r²SCAN+rVV10 run on KLa2AsSe2 in P-3m1, (0001) surface finished: surface formation energy = 0.6 J m⁻²
r²SCAN+rVV10 run on wurtzite aluminum antimonide finished: ΔHf = -0.2 eV atom⁻¹ [experimental value: AlSb (F-43m): formation enthalpy = -50.4 kJ/mol (298 K, tabulated standard enthalpy)]